EuMo6S8 (P-1): theory against experiment

Volume. Calculations give 18.86 Å³/atom with r2SCAN meta-GGA. Experiment gives 18.69 Å³/atom (diffraction).